When MoMnIrGe in F-43m (+1% uniaxial strain along [001]) is calculated with DFT-PBEsol (remark: doubtful), the DOS near E_F (about ±0.2 eV) is 0.337 states/eV per atom, the average Fermi velocity is 3.371 10⁵ m/s, the electron spin polarization in an energy window around E_F is 45.32 %, the maximum local spin moment is 2.640 μ_B, the magnetocrystalline anisotropy K per atom (K > 0 for an easy axis) is 0.030 meV/atom and the volumetric magnetocrystalline anisotropy K_mc (positive for easy axis, negative for easy plane) is 0.348 MJ/m³.
When TiSiGe in Amm2 (-1.5% biaxial strain in the (010) plane) is calculated with DFT-PBEsol, the DOS near E_F (about ±0.2 eV) is 0.272 states/eV per atom, the energy relative to the unstrained structure is 5.336 meV/atom and the ⟨σ_∥⟩ (tension positive) is -3.915 GPa.
When tetragonal BaMgAg2Al in I-4m2, no. 119 is calculated with DFT-r2SCAN, the DOS near E_F (about ±0.2 eV) is 0.535 states/eV per atom.
When trigonal Ru7Rh2Ni in P3m1, no. 156 (-4.5% (0001) biaxial strain) is calculated with DFT (LDA), the DOS near E_F (about ±0.2 eV) is 0.985 states/eV per atom.
We ran DFT-HSE06 on tetragonal Fe2MnPdNi4 in P4/mmm, no. 123 and found that its DOS near E_F (about ±0.2 eV) is 0.387 states/eV per atom, its electron spin polarization in an energy window around E_F is -44.45 % and its maximum local spin moment is 3.751 μ_B.
We ran MS1 on hexagonal Ru9Al in P-6m2, no. 187 (-1.5% equibiaxial strain in (11-20), other strain components zero) and found that its DOS near E_F (about ±0.2 eV) is 0.712 states/eV per atom.
We ran DFT (LDA) on rhombohedral W2CoAl3 in R-3m, no. 166 (+3% (0001) biaxial strain) and found that its DOS near E_F (about ±0.2 eV) is 0.318 states/eV per atom.
We ran DFT-HSE06 on orthorhombic Ni2CuIn5 in Imm2, no. 44 (under an applied pressure of 8 GPa) and found that its DOS near E_F (about ±0.2 eV) is 0.299 states/eV per atom.
When hexagonal BaAuSn in P-6m2, no. 187 is calculated with LDA (VWN), the DOS near E_F (about ±0.2 eV) is 0.498 states/eV per atom and the average Fermi velocity is 4.864 10⁵ m/s.
We ran DFT-HSE06 on HfNbS3Te in P3m1 (+0.75% uniaxial strain along [1-100]) (remark: doubtful) and found that its DOS near E_F (about ±0.2 eV) is 0.318 states/eV per atom.
We ran OFR2 on trigonal Si2Te3 in P-31m, no. 162 (+2.25% shear deformation between [1-100] and [11-20]) and found that its DOS near E_F (about ±0.2 eV) is 0.370 states/eV per atom.
When BaSr3Pd in I4mm is calculated with AM05, the DOS near E_F (about ±0.2 eV) is 0.709 states/eV per atom.
We ran DFT (LDA) on hexagonal LaNiSb in P6_3/mmc, no. 194 and found that its DOS near E_F (about ±0.2 eV) is 0.489 states/eV per atom.
We ran DFT-HSE06 on hexagonal MnCoP in P-62m, no. 189 and found that its DOS near E_F (about ±0.2 eV) is 0.267 states/eV per atom, its electron spin polarization in an energy window around E_F is -1.29 % and its maximum local spin moment is 3.969 μ_B.
When cubic TiMo4Cu in F-43m, no. 216 is calculated with r2SCAN-L, the DOS near E_F (about ±0.2 eV) is 1.280 states/eV per atom.
When tetragonal ordered Sn0.5Ge0.25Si0.25N in I-4, no. 82 is calculated with DFT-PBEsol, the DOS near E_F (about ±0.2 eV) is 0.060 states/eV per atom.
We ran DFT-HSE06 on cubic Cd2Si in Fm-3m, no. 225 and found that its DOS near E_F (about ±0.2 eV) is 0.147 states/eV per atom.
When monoclinic Sc4AsTeSeS in P2/m, no. 10 is calculated with DFT-r2SCAN (remark: doubtful), the DOS near E_F (about ±0.2 eV) is 0.485 states/eV per atom.
We ran WC on monoclinic HfNb4N5 in C2/m, no. 12 and found that its DOS near E_F (about ±0.2 eV) is 0.374 states/eV per atom.
When Mn3Si in Pm-3n (at 2 GPa) is calculated with DFT-r2SCAN, the DOS near E_F (about ±0.2 eV) is 0.910 states/eV per atom, the electron spin polarization in an energy window around E_F is 60.42 % and the maximum local spin moment is 1.756 μ_B. Measurements on Mn3Si (Fm-3m) at ambient pressure find an ordered moment of 1.72 μB (single crystal, for Mn, single-crystal neutron diffraction).
When tetragonal Ti2CoPt2CuAl2 in P-4m2, no. 115 (+1.5% shear deformation between [001] and [100]) is calculated with DFT-r2SCAN (remark: not the ground state), the DOS near E_F (about ±0.2 eV) is 0.274 states/eV per atom, the electron spin polarization in an energy window around E_F is 10.35 % and the maximum local spin moment is 1.712 μ_B.
When Mg4RhPd2Ag in R-3m (on the lattice of Mg4RhNi2Ag) is calculated with optB88-vdW, the DOS near E_F (about ±0.2 eV) is 0.404 states/eV per atom.
When monoclinic ordered In0.5Al0.5P0.5Sb0.5 in P2_1/m, no. 11 (-2% (001) biaxial strain) is calculated with HSE12s, the DOS near E_F (about ±0.2 eV) is 0.223 states/eV per atom and the ⟨σ_∥⟩ (tension positive) is -2.442 GPa.
We ran SOGGA on cubic RhCo7 in Fm-3m, no. 225 and found that its DOS near E_F (about ±0.2 eV) is 1.249 states/eV per atom, its electron spin polarization in an energy window around E_F is -59.29 % and its maximum local spin moment is 1.793 μ_B.